Simulation summary

GGA-PBEsol gives Ca2Ti2MnO8 in C2/m (+2% biaxial strain in the (001) plane, other dimensions held) a lowest ω_opt(Γ) (< 0 if imaginary) of 56.39 cm^-1.
SCAN predicts that a two-dimensional crystal of HfPtSe₄ has an E_vac − E_VBM of 5.47 eV.
GGA-PBEsol predicts that TiMoN₂ in P-6, #174 has a formation energy per atom of -1.18 eV atom⁻¹.
HSEsol predicts that ordered Mg₀.₇₅Zn₀.₂₅O in Pm-3m, #221 has a calculated min. direct gap of 5.163 eV.
GGA-PBEsol predicts that MnFeF4 in Cmmm has a highest spin magnetic moment among all atomic sites of 4.499 μ_B.
In experiments on Al2Cu (I4/mcm), the volume is 14.96 Å³/atom (diffraction). EAM (force field) gives Al₂Cu in Immm, #71 a volume of 15.3 Å³/atom.
PET-OMat-S (machine-learned potential) gives In₂GaSb₃ in Imm2, #44 a formation energy per atom of -0.11 eV atom⁻¹.
GGA-PBE predicts that NiGaAl₂ in P4₂/mnm, #136 has a highest spin magnetic moment among all atomic sites of 0.000 μ_B.
GGA-PBE gives Si-II a lowest ω_opt(Γ) (< 0 if imaginary) of 139.6 cm^-1.
Experimentally, unstrained MoS2 (R3m) has a volume of 17.68 Å³/atom (diffraction). SevenNet-l3i5+D3(BJ) (machine-learned potential) gives 3R-MoS₂ in R3m, #160 ((0001) biaxial strain, ε = +0.75%) a volume of 17.5 Å³/atom.
GFN1-xTB (tight binding) gives ZrTi3O8 in P2/m (+3% biaxial strain in the (100) plane, other dimensions held) an electron effective mass m* of 1.84 mₑ.
r²SCAN gives GeSb₂S₂Te₂ in Imm2, #44 a volume of 28.8 Å³/atom.
r²SCAN+rVV10 gives 2H graphite (C) (+1% biaxial strain parallel to (0001), zero out-of-plane strain) a lowest ω_opt(Γ) (< 0 if imaginary) of 46.98 cm^-1.
When ScF3 (Pm-3m) at ambient pressure is measured, the volume is 16.15 Å³/atom (300 K, diffraction). GGA-PBEsol gives ScF₃ in P-3m1, #164 (at 12 GPa) a volume of 10.9 Å³/atom.
PET-OMat-S (machine-learned potential) gives ScAlPAs in Pmn21 a formation energy per atom of -0.75 eV atom⁻¹.
GGA-PBE predicts that TiTaAl₆ in Cmmm, #65 ((001) biaxial strain, ε = -2%) has a density of states within about 0.2 eV of the Fermi energy of 0.294 states/eV per atom.